Computed values

## α-germanium(II) selenide, 2D sheet, 2 layers
rev-vdW-DF2 results
remark: doubtful
hole mass (harmonic mean over directions): 0.217 m_e

## CdZnO₂ (P3m1, #156)
DFT (PBEsol) results
lattice constant a: 3.372 Å
lattice constant c: 11.23 Å

## Hf4CN2 (Cmme)
DFT (PBE) results
density of states within about 0.4 eV of the Fermi level: 0.462 states/eV per atom

## NaMgF3 (Cmcm), Ga substituting for Mg, 16.7% Ga
DFT (PBEsol) results
lattice constant a: 3.036 Å
lattice constant b: 10.13 Å
lattice constant c: 7.417 Å
mean distance from the doped site to its 6 nearest neighbours: 2.118 Å
change in volume per atom: 2.609 %

## rutile titanium(IV) oxide, (100) facet, 11.6 Å film
MACE-MPA-0+D3(BJ) (machine-learned potential) results
surface energy: 1.0 J/m²
experiment: TiO2 (rutile, P42/mnm): mean surface energy = 2.2 J/m² (calorimetry)

## half-Heusler TiPtGe (F-43m), Ir substituting for Pt, 1 in 8
revPBE results
remark: doubtful
net spin moment of the cell: 0.371 μB
largest spin moment on one atom: 0.041 μB

## FeS (P4/nmm), sheet, 3 layers
DFT (PBE) results
remark: doubtful
density of states within about 0.2 eV of the Fermi level: 0.525 states/eV per atom

## monoclinic gallium sesquioxide, (100) facet, 17.9 Å film
HSE06@PBE results
ionization potential: 8.4 eV

## HfCoNiSi₂ (I-4m2, #119), (100) facet, 3.7 Å film
DFT (PBE) results
density of states within about 0.2 eV of the Fermi level: 0.573 states/eV per atom

## TiIrSi₂ (P2₁/m, #11)
DFT (r2SCAN) results
density of states within about 0.2 eV of the Fermi level: 0.486 states/eV per atom

## MnSnAs2O8 (C2/m)
PET-OMat-S (machine-learned potential) results
bulk modulus: 68 GPa

## In₂Al₃SbAs₄ (P1, #1), neutral Sb on the Al site (site 1 of 3), 30-atom cell, from the pure elements
DFT (PBE) results
defect formation energy: 1.9 eV

## InGaSe₂, 2D sheet
rev-vdW-DF2 results
theoretical band gap: 1.5 eV

## MgFeO₂ (R-3m, #166), (11-20) facet, 5.9 Å film
MACE-MPA-0 (machine-learned potential) results
surface energy: 1.6 J/m²

## BiSb₅Te₉ (Cm, #8), 2D sheet, 1 layer
PBE+D3(BJ) results
ionization potential: 5.0 eV

## tetragonal WSi2 (I4/mmm)
DFT (LDA) results
volume: 13 Å³ per atom
experiment: volume = 13.48 Å³/atom (diffraction)

## TiAsI (P3m1, #156), 2D sheet, 2 layers
LDA+SOC results
remark: doubtful
work function: 5.6 eV

## GaAl₃O₆ (R3, #146), neutral interstitial O, 40-atom cell
PBEsol+D3 results
theoretical widest gap near the Fermi level: 4.261 eV
theoretical gap between filled and empty levels: 4.261 eV
experiment: GaAl3O6 (alloy, R-3c): band gap = 7.88 eV (film, XPS energy-loss onset)

## MoP (P3m1), neutral P interstitial, 36-atom cell, P-rich
SevenNet-l3i5 (machine-learned potential) results
defect formation energy: 3.6 eV

## Nb₂CO (R-3m, #166)
DFT (PBEsol) results
density of states within about 0.4 eV of the Fermi level: 0.349 states/eV per atom

## MgAl (Fd-3m, #227), (001) facet, 10.6 Å film
DFT (LDA) results
theoretical band gap: 0.0 eV
experiment: bulk MgAl (phase not stated): band gap = 0 eV (metallic, no gap)

## PtSeTe (Cm, #8), S substitutional on Se (site 2 of 3), 1 in 9
DFT (PBEsol) results
lattice constant a: 12.07 Å
lattice constant b: 3.897 Å
lattice constant c: 8.482 Å
mean distance from the doped site to its 3 nearest neighbours: 2.444 Å
change in volume per atom: -0.181 %

## GeSi3O8 (Immm), Ag substituting for Si (site 1 of 2), 1 in 9
PBEsol+D3(BJ) results
remark: doubtful
net spin moment of the cell: 0.332 μB
largest spin moment on one atom: 0.124 μB

## CoNiCuAl₃ (Amm2, #38)
vdW-DF-cx results
remark: doubtful: it includes the strain energy of another functional's geometry
energy of formation: -0.5 eV per atom